crystal & symmetry & case & method & remark & calculated minimum direct band gap [eV] & experimental value \\
\hline
BaO6PbSrTi & Pmm2 & biaxial ε∥ = +2.4%, (001) plane & PBE+rVV10L & - & 1.454 & - \\
cubic AlLaO3 & - & - & GW (G0W0 from PBE) & - & 4.976 & AlLaO3 (R-3c): band gap = 5.6 eV (single crystal, optical measurement) \\
Li7SbO6 & R3 & - & LDA & - & 3.768 & - \\
Hf2SnGeO8 & Cmmm & -0.75% biaxial strain in the (010) plane & r2SCAN & - & 2.793 & - \\
BiAsN2F2 & C2/c & +3% shear strain between [001] and [010] & PBE+D3 & - & 2.196 & - \\
GeSiO4 & C2 & at 4 GPa & HSE06@PBE & - & 6.368 & - \\
SnGeO4 & Cmmm & +2% biaxial strain in the (001) plane & PBE0@PBE & - & 3.272 & - \\
Al2InO6Sc & P21/c & biaxial ε∥ = -1%, (001) plane & HSE06 & - & 3.618 & - \\
La4N2O3 & P-6m2 & - & r2SCAN+D4 & - & 0.370 & - \\
AgKO4Y2 & C2/m & - & HSE06@PBE & - & 4.179 & - \\
CdI2-type I2Mg & - & - & HSE06@PBE & - & 4.743 & - \\
ordered Cs0.5K0.5GeCl3 & P4/mmm & at a pressure of 3 GPa & PBE & doubtful: the gap is so narrow that the bands may be crossed or inverted & 0.075 & - \\